DFT results

r2SCAN predicts that Au$_2$S (space group Cmcm, #63) has a bulk modulus of 65 GPa. Experiment gives Au2S (cubic cuprite-type, Pn-3m) a bulk modulus of 16.4 GPa (powder, 300 K, diamond-anvil cell synchrotron XRD).
r2SCAN+U predicts that ScCoAgF$_6$ (space group P$\bar{3}$1c, #163) has an other spins edge below the valence band top of 0.06 eV and an other spins edge above the conduction band bottom of 0.12 eV.